Computed values

InMoO3 (Cm, #8) by r2SCAN → volume 15.3 Å3/atom
SnMoO3 (R3m, #160) by r2SCAN+rVV10 → volume 14.2 Å3/atom
Mn9Si7N16 (P-4, #81) by r2SCAN → volume 10.6 Å3/atom
chalcopyrite CdSiAs2 by r2SCAN → volume 23.9 Å3/atom
ZnGaN2 (R-3m, #166) by r2SCAN → volume 11.7 Å3/atom
TaFe3 (I-42d, #122) by r2SCAN → volume 13.1 Å3/atom
Y2Cu5Bi (Pmm2, #25) by r2SCAN → volume 18.2 Å3/atom
Li2PtS3 (C2/m, #12) by r2SCANh → volume 16.4 Å3/atom
Ir6Ge (R-3, #148) by r2SCAN → volume 14.3 Å3/atom
MgFe2O4 (I-43d, #220) by r2SCAN → volume 16.6 Å3/atom [experiment: MgFe2O4 (P4122): volume = 9.98 Å³/atom (diffraction)]
BaCuGaP2 (I-4m2, #119) by r2SCAN → volume 20.5 Å3/atom
CuHg2AlS4 (I-4, #82) by r2SCAN → volume 21.8 Å3/atom
WN2 (P-6m2) by r2SCAN → volume 9.5 Å3/atom [experiment: WN2 (R-3m): volume = 13.18 Å³/atom (diffraction)]
Fe21Ga7O40 (P1, #1) by r2SCAN+U → volume 10.8 Å3/atom
RuAl2Si (P4_2/mnm, #136) by r2SCAN → volume 16.7 Å3/atom
Cr9Si7 (P312, #149) by r2SCAN → volume 12.5 Å3/atom
AuScTe3 (P21/m) by r2SCAN+rVV10 → volume 29.2 Å3/atom
CoZnB (P6/mmm) by r2SCAN → volume 11.8 Å3/atom
Fe2Al2Si3 (P4_2/n, #86) by r2SCAN → volume 14.2 Å3/atom
FeSeF7 (P2_1, #4) by r2SCAN+U+rVV10 → volume 15.3 Å3/atom
Mo3MnFe2NH2 (Fd-3m, #227) by r2SCAN → volume 10.2 Å3/atom
Cs9Os4O21 (P1, #1) by r2SCAN → volume 23.1 Å3/atom
Ti4Mn3Al (R-3m, #166) by r2SCAN → volume 15.5 Å3/atom
Sn4As2Se (Cmcm, #63) by r2SCAN+rVV10 → volume 25.6 Å3/atom